First-principles data

[GFN1-xTB (tight binding)] tungsten trisulfide in Pm-3m, cubic: total density of states (TDOS) at EF = 0.476 states/eV per atom, mean carrier speed at the Fermi energy = 2.155 10⁵ m/s, energy relative to the P6/mmm phase = -2.15 meV per atom
[MACE-MPA-0 (machine-learned potential)] CaTaFe4 in F-43m, cubic, +1% (001) biaxial strain: E(ε) − E(0) = 1.396 meV per atom, average in-plane stress (tensile positive) = 1.492 GPa
[r2SCAN+SOC] BeLa2Sb2Te in P-6m2, hexagonal, at p = 3 GPa: hole conductivity effective mass (directional harmonic mean) = 0.397 m₀
[DFT-PBE] paraelectric LiNbO3 in R-3c, +3% biaxial strain in the (0001) plane: average volume per atom = 11 Å³ per atom; vs measured: unstrained LiNbO3 (R-3c): volume = 10.29 Å³/atom (diffraction)
[DFT (r2SCAN)] HfTiZr2O8 in I-42m, tetragonal, uniaxial ε_[001] = +1.5%, ε⊥ = 0: avg. NN distance rNN = 1.982 Å, minimum distance from Ti to its nearest neighbors = 1.858 Å, maximum distance from Ti to its first-shell neighbors = 1.858 Å
[DFT (LDA)] LiAuClI in Pmm2, orthorhombic: average electron effective mass = 0.24 m₀
[DFT (r2SCAN)] Nb2VN3 in Immm: computed bandgap energy = 0.0 eV
[DFT-PBEsol] cuprous oxide in Pn-3m, cubic, ε_[111] = +3%, uniaxial (remark: without LO-TO splitting): highest optical phonon frequency at Γ = 670 cm⁻¹; vs measured: unstrained Cu2O (Pn-3m): highest zone-centre phonon = 79 meV (Γ4- (Γ15-) mode)
[GFN1-xTB (tight binding)] TaWMo2Se8 in Pmm2, orthorhombic: bulk modulus K = 51 GPa
[rev-vdW-DF2] MoV3O8 in C2/m: density of states within about 0.4 eV of the Fermi energy = 0.607 states/eV per atom, degree of spin polarisation around EF = 55.72 %, maximum spin magnetic moment on a single atom = 1.318 μ_B
[DFT-PBE] low cristobalite (silica), ε_[001] = -1.5%, uniaxial: total (electronic + ionic) dielectric constant = 4; vs measured: unstrained SiO2 (cristobalite, P41212): static permittivity = 3.81 (ceramic, microwave frequency)
[GFN1-xTB (tight binding)] Ge3C in P3m1, +1.5% shear strain between [1-100] and [0001]: density of states within about 0.2 eV of the Fermi energy = 0.112 states/eV per atom, E(ε) − E(0) = 0.480 meV per atom, τ_shear = 0.558 GPa
[hybrid DFT (HSE06)] In3GaN4 in P3m1, trigonal, cell parameters taken from In3ScN4: computed minimum direct band gap = 0.668 eV
[DFT (r2SCAN)] LiCoOSe in R3m, rhombohedral: hole conductivity effective mass (directional harmonic mean) = 3.468 m₀
[rev-vdW-DF2] ScGe2SbTe5 in P3m1, trigonal, at p = 6 GPa: average volume per atom = 26 Å³ per atom
[DFT-PBE] Ge3NbO8 in P-4m2, tetragonal (remark: doubtful): density of states within about 0.4 eV of the Fermi energy = 0.206 states/eV per atom
[r2SCAN+D3(BJ)] AuO2F6 in P-1, triclinic, at p = 3 GPa: average volume per atom = 11 Å³ per atom; vs measured: AuO2F6 (P-1) at ambient pressure: volume = 13.27 Å³/atom (diffraction)
[DFT (LDA)] TaWN2 in Pmm2: density of states within about 0.2 eV of the Fermi energy = 0.399 states/eV per atom, mean carrier speed at the Fermi energy = 5.060 10⁵ m/s
[PBE+D3(BJ)] ruthenium diselenide in P6_3/mmc, hexagonal: computed bandgap energy = 0.0 eV; vs measured: RuSe2 (Pa-3): band gap = 0.9 eV
[SevenNet-l3i5 (machine-learned potential)] Ir2GeSi in Pmn21: lowest zone-center optical phonon frequency (negative if imaginary) = 71.09 cm⁻¹
[DFT-PBE] RbNiP3O9 in R3, rhombohedral, cell parameters taken from KNiP3O9: magnetic moment = 0.1 μB per atom
[DFT-PBE] MgZnNI in R3m, rhombohedral: average volume per atom = 18 Å³ per atom
[DFT (LDA)] Na3LiBr4 in P-43m: average electron effective mass = 0.37 m₀
[DFT (r2SCAN)] Sr2ZrTiO6 in P4/mmm, tetragonal: heat of formation = -3.5 eV/atom